{"formula": "TiRuO3", "sg": "R3c, no. 161", "xc": "PBEsol", "ΔE_f [eV per atom]": -2.10}
{"formula": "cubic perovskite SnTiO3", "xc": "PBEsol", "theoretical band gap E_g [eV]": 1.00, "measured": "SnTiO3 (R-3): band gap = 1.82 eV (powder, diffuse reflectance)"}
{"formula": "ordered LiCl0.5Br0.5", "sg": "Amm2, no. 38", "xc": "PET-OMat-S (machine-learned potential)", "volume [Å³/atom]": 20.7}
{"formula": "PbSiC2", "sg": "P63mc", "xc": "GW (G0W0@PBE)", "theoretical band gap E_g [eV]": 1.34}
{"formula": "ordered In0.75Al0.25P", "sg": "P-43m, no. 215", "case": "(001) plane strained biaxially by +2.4%, remaining dimensions unchanged", "xc": "SevenNet-0 (machine-learned potential)", "strain energy E_s [meV per atom]": 11.59, "average in-plane stress (tensile positive) [GPa]": 2.937}
{"formula": "MoHfP2", "sg": "P-3m1, no. 164", "case": "uniaxial strain ε = +3.6% along [11-20]", "xc": "PBE", "near-Fermi-level density of states (DOS, window half-width ≈ 0.2 eV) [states/eV per atom]": 0.447, "strain energy E_s [meV per atom]": 10.99, "axial stress under uniaxial loading (tensile positive) [GPa]": 6.008}
{"formula": "CaZn4Cu", "sg": "Cmmm, no. 65", "case": "+1.5% biaxial strain parallel to (001)", "xc": "PBEsol", "near-Fermi-level density of states (DOS, window half-width ≈ 0.2 eV) [states/eV per atom]": 0.441, "average in-plane stress (tensile positive) [GPa]": 2.074}
{"formula": "K3AgCr2O8", "sg": "P-3m1, no. 164", "xc": "PBE", "remark": "doubtful", "hole conductivity effective mass (directional harmonic mean) [m₀]": 5.084}
{"formula": "In2SeS", "case": "sheet, +0.5% biaxial strain in its plane", "xc": "HSE06@PBE", "theoretical lowest direct bandgap [eV]": 2.258}
{"formula": "Pt3NiAl4", "sg": "R3, no. 146", "case": "+2% strain along the [1-100] axis, no transverse cell relaxation", "xc": "PET-MAD-S 1.6 (machine-learned potential)", "strain energy E_s [meV per atom]": 4.587, "axial stress under uniaxial loading (tensile positive) [GPa]": 5.049}
{"formula": "HfTi5C3N3", "sg": "Cm, no. 8", "case": "(100) plane strained biaxially by +3.6%, remaining dimensions unchanged", "xc": "PBEsol", "near-Fermi-level density of states (DOS, window half-width ≈ 0.4 eV) [states/eV per atom]": 0.327, "strain energy E_s [meV per atom]": 50.62, "average in-plane stress (tensile positive) [GPa]": 20.46}
{"formula": "ScRe6Sn6", "sg": "P6/mmm, no. 191", "xc": "r2SCAN", "near-Fermi-level density of states (DOS, window half-width ≈ 0.4 eV) [states/eV per atom]": 0.813}
{"formula": "WIr3O8", "sg": "P2/m, no. 10", "xc": "r2SCAN", "remark": "doubtful", "lattice parameter c [Å]": 9.223}
{"formula": "Ta2AlC MAX phase", "xc": "MS2", "volume [Å³/atom]": 14.1}
{"formula": "ordered PbZr0.5Ti0.5O3", "sg": "Pmm2, no. 25", "xc": "MACE-MPA-0 (machine-learned potential)", "remark": "doubtful: the cell is unstable against strain in DFT", "Voigt–Reuss–Hill shear modulus [GPa]": 24.03, "Hill Young's modulus E_H [GPa]": 64.04, "Poisson's ratio (Hill)": 0.332, "polycrystalline longitudinal sound velocity [km s⁻¹]": 3.614, "polycrystalline shear wave velocity [km s⁻¹]": 1.812, "elastic-constant Debye temperature T_D [K]": 246.8, "measured": "PbZr0.5Ti0.5O3 (alloy): shear modulus = 30 GPa (ceramic, sample possibly porous)"}
{"formula": "PbAl2TiO6", "sg": "I-42m", "case": "at 20 GPa", "xc": "PBE", "volume [Å³/atom]": 9.4}
{"formula": "open-framework Si (Si24)", "sg": "Cmcm", "xc": "PBEsol", "volume [Å³/atom]": 21.6, "measured": "Si (Fd-3m): volume = 20.02 Å³/atom (298 K, diffraction)"}
{"formula": "Bi5AsSe4Te5", "sg": "P3m1, no. 156", "xc": "GFN1-xTB (tight binding)", "lowest optical phonon frequency at Γ (imaginary shown as negative) [cm-1]": -56.36}
{"formula": "Sc2AlN3", "sg": "P-3m1, no. 164", "xc": "PBEsol", "theoretical band gap E_g [eV]": 0.29}
{"formula": "Sr2BiTaO6", "sg": "R-3, no. 148", "xc": "LAK", "ΔE_f [eV per atom]": -2.82}
{"formula": "rutile tin dioxide", "sg": "P42/mnm, no. 136", "case": "uniaxial strain ε = +0.75% along [001]", "xc": "HSE06@PBE", "theoretical band gap E_g [eV]": 2.29, "measured": "unstrained SnO2 (rutile, P42/mnm): band gap = 3.8 eV (powder, UV-vis-NIR diffuse reflectance)"}
{"formula": "ordered CdS0.5Se0.5", "sg": "P4/mmm, no. 123", "xc": "PBEsol", "elastic stiffness c44 [GPa]": 30.27}
{"formula": "Pt2GeSi", "sg": "Pmc21", "case": "+4.5% shear strain between [100] and [001]", "xc": "PET-OMAD-S (machine-learned potential)", "strain energy E_s [meV per atom]": 4.738, "shear stress [GPa]": 2.172}
{"formula": "Na2CoS2O6", "sg": "C2/m, no. 12", "xc": "PBE+U", "length of lattice vector a [Å]": 9.144, "b [Å]": 5.256, "lattice parameter c [Å]": 6.421, "angle β between the conventional lattice vectors a and c [deg]": 117.7}